Simulation summary

1. LiAgGeS3 (No. 4), biaxially strained by +1% in the (001) plane: PBE ΔE vs. the undeformed cell 0.854 meV atom⁻¹, mean in-plane stress σ_∥ (positive = tensile) 0.628 GPa
2. Ru2PtPdSi4 (No. 6): MACE-MPA-0 (machine-learned potential) lowest q = 0 optical phonon frequency ν_opt (minus sign if imaginary) 87.08 1/cm
3. TiSeTe, 2D form: r²SCAN theoretical E_g (direct) 0.488 eV
4. LuYO3 (No. 156), biaxially strained by +2% in the (0001) plane: PBE volume per atom 13.6 Å³/atom
5. ordered In0.5Ga0.5Se (No. 23), biaxially strained by -0.75% in the (001) plane: PET-OMAD-S (machine-learned potential) volume per atom 24.2 Å³/atom
6. Cu6FeGeS8 (No. 216), biaxially strained by -2.4% in the (001) plane: r²SCAN net magnetic moment μ 0.16 μB/atom
7. GePbCSn (No. 25): PBE density of states within about 0.2 eV of the Fermi energy 0.278 states/eV per atom, average v_F 6.521 10⁵ m/s
8. P2Se5 (Fdd2): BLYP (remark: doubtful: it includes the strain energy of another functional's geometry) ΔE_f 0.17 eV per atom
9. In2Al2As3Sb (R3m): PBEsol unit-cell parameter a 4.230 Å, cell parameter along the c axis 41.76 Å, density 4.852 g/cm^3, average nearest-neighbor distance 2.553 Å
10. ordered Ta0.25Nb0.75O2 (No. 12): PBEsol volume per atom 11.7 Å³/atom
11. BiAl3O6 (No. 6): PBE theoretical E_g (direct) 0.854 eV
12. alpha-HGaO2 (Pnma), -0.75% uniaxial strain along [010]: PBEsol electron effective mass 0.29 mₑ
13. Li2NaAs (No. 225): PBEsol0 theoretical E_g (direct) 3.486 eV
14. ZrTiSiGe (No. 47): PET-OMAD-S (machine-learned potential) ΔE_f -0.58 eV per atom
15. Zn4S2SeTe (No. 1), P1 ordering, 50% unlike pairs: PBE ΔE relative to the Cm configuration 6.332 meV atom⁻¹
16. ordered Mg0.5Cd0.5Te (No. 160): PBE volume per atom 35.3 Å³/atom
17. ScB5P6 (No. 38): PBE density of states within about 0.4 eV of the Fermi energy 0.207 states/eV per atom
18. In3NSb2 (No. 156): PBEsol volume per atom 27.4 Å³/atom
19. BaAl2SnO6 (R32): r²SCAN direction-averaged hole mass m_h (harmonic mean) 1.219 mₑ
20. silver metasilicate (Ag2SiO3) (No. 63): HSE06@PBE theoretical VBM–CBM gap 2.33 eV
21. Al4TeSeS2 (No. 156), uniaxially strained by +0.75% along [1-100]: PBE+D3(BJ) ΔE vs. the undeformed cell 0.320 meV atom⁻¹, σ (uniaxial, tension positive) 0.649 GPa
22. ordered In0.5Ga0.5Sb (No. 156), biaxially strained by -3.6% in the (10-10) plane: PBEsol cell parameter along the c axis 7.090 Å, density 5.884 g/cm^3, average nearest-neighbor distance 2.653 Å, shortest Sb–neighbor distance in the first coordination shell 2.607 Å, distance from antimony to the furthest atom in its first coordination sphere 2.763 Å, out-of-plane strain normal to (10-10) 2.954 %
23. Y2MoN2O2 (P-6m2): MACE-MPA-0 (machine-learned potential) elastic constant C11 187.3 GPa, elastic constant C12 170.1 GPa, elastic constant C13 6.09 GPa, elastic constant C33 222.3 GPa, elastic constant C44 -185.0 GPa
24. alpha-manganous sulfide: rev-vdW-DF2 (remark: not the ground state) volume per atom 15.8 Å³/atom [measured: volume = 17.82 Å³/atom (diffraction)]
25. ordered AlAs0.5Sb0.5 (No. 160): r²SCAN volume per atom 26.1 Å³/atom
26. Pd (Fd-3m): MEAM (force field) (remark: without LO-TO splitting) top zone-centre optical mode 347 1/cm
27. In4BP4As (No. 44): PBE ΔE_f 0.00 eV per atom
28. BAl3Sb4 (No. 115): PET-MAD-S 1.6 (machine-learned potential) Hill-averaged shear modulus G_H 35.35 GPa, Young's modulus (Voigt–Reuss–Hill average) 88.40 GPa, elastic constant C11 106.8 GPa, elastic constant C12 23.13 GPa, elastic constant C13 43.00 GPa, elastic constant C33 100.5 GPa
29. ordered Ba0.5Ca0.5F2 (No. 166), biaxially strained by +1% in the (0001) plane: PBE unit-cell parameter a 4.253 Å, cell parameter along the c axis 40.31 Å, density 3.998 g/cm^3, average nearest-neighbor distance 2.454 Å, shortest F–neighbor distance in the first coordination shell 2.272 Å, distance from fluorine to the furthest atom in its first coordination sphere 3.177 Å
30. ordered Sn0.5Ge0.5 (No. 44), +2.4% biaxial (100) strain at constant perpendicular cell length: GFN1-xTB (tight binding) ΔE vs. the undeformed cell 13.59 meV atom⁻¹, mean in-plane stress σ_∥ (positive = tensile) 3.052 GPa
31. Mg4CuGaO6 (No. 10): PBEsol (remark: doubtful) static dielectric constant 36.0
32. InGaPSb (P3m1): PBE volume per atom 28.3 Å³/atom